Computed values

Q: What does PBE give for a neutral C interstitial defect (C_{i}) in rutile ruthenium oxide (simulation box of 24 atoms)?
A: The density of states within about 0.4 eV of the Fermi level is 0.567 states/eV per atom.

Task: estimate the vdW-DF2 result for titanium orthosilicate (space group I4_1md) (remark: doubtful: it includes the strain energy of another functional's geometry).
Answer: formation energy -2.89 eV per atom

Task: estimate the PBEsol result for a scheelite zirconium orthogermanate(001) slab (thickness t = 7.9 Å).
Answer: ionization energy 7.56 eV

Q: What does RPBE give for an ultrathin sheet of GST-124 (space group R3m) (1 ML) (remark: doubtful)?
A: The electron affinity is 4.43 eV.

Q: What does PBEsol give for L10 iron platinum (space group P4/mmm)?
A: The volume is 13.4 Å³ per atom.
As measured, FePt (P4/mmm) has a volume of 13.70 Å³/atom (diffraction).

Task: estimate the r2SCAN result for CaCu5 intermetallic (space group P6/mmm).
Answer: volume 14.8 Å³ per atom

Task: estimate the HSE06 result for the (11-20) surface of Cd2AsCl (space group P3m1) (6.6 Å film).
Answer: calculated band gap 1.74 eV

Q: What does PBE give for a thin (010)-oriented layer of rhodium monosilicide (roughly 9 Å in thickness, outermost Rh sites occupied by Ni)?
A: The work function is 4.51 eV.

Q: What does PBEsol give for an ordered GaP0.5As0.5(100) slab (space group P-4m2) (thickness t = 13.7 Å)?
A: The mean distance to the nearest neighbour is 2.378 Å, the distance between the film's outermost nuclei is 12.39 Å and the shortest distance between two atoms is 2.324 Å.

Q: What does SCAN give for a bismuth(III) phosphate(001) slab (space group Cmcm) (thickness t = 14.4 Å)?
A: The electron affinity is 3.36 eV.

Q: What does PET-OMat-S+D3(BJ) (machine-learned potential) give for demicheleite-(Br) (bismuth sulfide bromide)?
A: The formation energy is -0.75 eV per atom.
Measurements on it find a formation enthalpy of -168 kJ/mol (give or take 0.02, at 298 K, from decomposition pressures).

Task: estimate the r²SCAN+rVV10 result for the neutral Mn vacancy (V_{Mn}) in a sheet of H2MnO2 (simulation box of 35 atoms) (remark: not the ground state).
Answer: net spin moment of the cell 28 μB and largest spin moment on one atom 4.556 μB